First-principles data

Fe6SiAs2 (P-62m); r2SCAN; magnetization M 1.56 Bohr magnetons per atom
Al2TiTe5 (P2_1/m); r2SCAN+rVV10 (remark: the magnetic order is undecided); magnetization M 0.02 Bohr magnetons per atom
Ac8Ru4O19 (P-4); PBEsol; magnetization M 0.00 Bohr magnetons per atom
Mn2IrAl (Pnma); r2SCAN; magnetization M 0.02 Bohr magnetons per atom
CuRu3O8 (Cmmm); r2SCAN+U; magnetization M 0.10 Bohr magnetons per atom
Ca4Ga5As (Amm2); r2SCAN; magnetization M 0.00 Bohr magnetons per atom
SrTiC (P6_3/mmc); r2SCAN; magnetization M 0.00 Bohr magnetons per atom
MgCu2-type CeOs2; r2SCAN; magnetization M 0.00 Bohr magnetons per atom
orthorhombic FeGaO3 (Pna21); r2SCAN; magnetization M 0.00 Bohr magnetons per atom [experimental value: saturation moment per atom 0.09 μB (orthorhombic Pc2_1n, ceramic, 5 K, vibrating sample magnetometry)]
Mg4Si (Pmmm); r2SCAN; magnetization M 0.00 Bohr magnetons per atom
SiN2O7 (P-1); r2SCAN+rVV10 (remark: the magnetic order is undecided); magnetization M 0.10 Bohr magnetons per atom
Ni4Pt3 (R3); r2SCAN; magnetization M 0.64 Bohr magnetons per atom
CuSeO4 (cupric selenate) (Pnma); r2SCAN+U+rVV10; magnetization M 0.00 Bohr magnetons per atom
InAlNbSe5 (C2/m); r2SCAN+rVV10 (remark: the magnetic order is undecided); magnetization M 0.00 Bohr magnetons per atom
LaFe3O6 (C2); r2SCAN; magnetization M 0.00 Bohr magnetons per atom
TaSiO4 (C2); r2SCAN (remark: the magnetic order is undecided); magnetization M 0.02 Bohr magnetons per atom
Ba2PF (Pca2_1); r2SCAN; magnetization M 0.00 Bohr magnetons per atom
ZnGa2As2 (P3); r2SCAN+rVV10; magnetization M 0.00 Bohr magnetons per atom
Re2RuZn2P3 (P3m1); r2SCAN+rVV10; magnetization M 0.00 Bohr magnetons per atom
TaVMn4 (F-43m); r2SCAN; magnetization M 0.00 Bohr magnetons per atom
Cu3Si3B2 (R-3); r2SCAN; magnetization M 0.00 Bohr magnetons per atom
Ti2MnFeRuCu (P4mm); r2SCAN (remark: the magnetic order is undecided); magnetization M 0.10 Bohr magnetons per atom
V4O5F7 (P1); r2SCAN+U (remark: the magnetic order is undecided); magnetization M 0.19 Bohr magnetons per atom
Hf2GeO6 (P2_1/c); r2SCAN; magnetization M 0.00 Bohr magnetons per atom